Calculated properties

Q: What does LDA give for wurtzite GaN (space group P63mc)?
A: The elastic Debye temperature is 624.9 K.
When it is measured, the Debye temperature is 636 K (wurtzite, 0 K, from elastic constants, derived from measured elastic constants).

Q: What does PBE give for rhombohedral Li2TaSbO6 (space group R-3)?
A: The elastic Debye temperature is 597.1 K.

Q: What does PBEsol give for bct Sn (space group I4/mmm)?
A: The elastic Debye temperature is 114.4 K.
In the lab, Sn (I41/amd) shows a Debye temperature of 200 K (compiled low-temperature limit).

Task: estimate the RPBE result for tetragonal Ca2SbF (space group P4/mmm).
Answer: elastic Debye temperature 326.5 K

Q: What does PBEsol give for hexagonal TiSiC2 (space group P6_3mc)?
A: The elastic Debye temperature is 678.9 K.

Q: What does PBE give for monoclinic ordered In0.4Ga0.6P (space group C2) (on the lattice of In2Ga3As5)?
A: The elastic Debye temperature is 337.3 K.

Q: What does PBEsol give for rhombohedral ZnTe (space group R3m)?
A: The elastic Debye temperature is 226.0 K.
Measurements on ZnTe (zincblende, F-43m) find a Debye temperature of 223 K (from elastic constants, low-temperature limit).

Q: What does PET-OMAD-S (machine-learned potential) give for monoclinic InB5AsSb5 (space group Cm)?
A: The elastic Debye temperature is 361.7 K.

Q: What does PBE give for orthorhombic ordered Sn0.5Si0.5O2 (space group C222_1)?
A: The elastic Debye temperature is 284.6 K.

Q: What does r2SCAN give for rhombohedral Li2TaNbO6 (space group R-3)?
A: The elastic Debye temperature is 631.0 K.

Q: What does PBEsol give for trigonal CV2 (space group P-3m1)?
A: The elastic Debye temperature is 596.9 K.
Measurements on VC0.5 (alloy, orthorhombic, Pbcn) find a Debye temperature of 490 K (calorimetric).

Task: estimate the SevenNet-l3i5 (machine-learned potential) result for monoclinic ZnSnN2 (space group P2_1/c).
Answer: elastic Debye temperature 386.9 K

Q: What does PBEsol give for orthorhombic In3PAs2 (space group Imm2) (remark: doubtful)?
A: The elastic Debye temperature is 244.9 K.

Task: estimate the PET-MAD-S 1.6 (machine-learned potential) result for perovskite SrTaNO2.
Answer: elastic Debye temperature 546.0 K

Task: estimate the PBE result for dhcp Al (started as P63/mmc).
Answer: elastic Debye temperature 443.3 K
In experiments on Al (phase not stated), the Debye temperature is 398 K (32.4 K, calorimetric, from T^3 law at one temperature).

Task: estimate the PBE result for CaZnO2 (space group P-4m2).
Answer: elastic Debye temperature 357.6 K

Q: What does r2SCAN+rVV10 give for cubic SrMnO3 (space group Pm-3m)?
A: The elastic Debye temperature is 701.2 K.

Q: What does MACE-MPA-0+D3(BJ) (machine-learned potential) give for monoclinic CaBeO4 (space group P2_1/c)?
A: The elastic Debye temperature is 606.7 K.

Task: estimate the SevenNet-l3i5 (machine-learned potential) result for monoclinic Ga6AlP2As5 (space group Cm).
Answer: elastic Debye temperature 313.3 K

Q: What does r2SCAN give for trigonal ordered Si0.5Ge0.5 (space group P3m1)?
A: The elastic Debye temperature is 474.9 K.

Q: What does PBE give for cubic TaWMo2 (space group Fm-3m)?
A: The elastic Debye temperature is 371.9 K.

Q: What does PBE+D3 give for tetragonal Li2Ag2SeTe (space group P4mm)?
A: The elastic Debye temperature is 179.0 K.

Task: estimate the r2SCAN result for tetragonal ordered Zr0.5Ti0.5N (space group P4/mmm).
Answer: elastic Debye temperature 774.7 K

Q: What does PBEsol give for monoclinic Ga2Al2SnO8 (space group C2/m)?
A: The elastic Debye temperature is 573.2 K.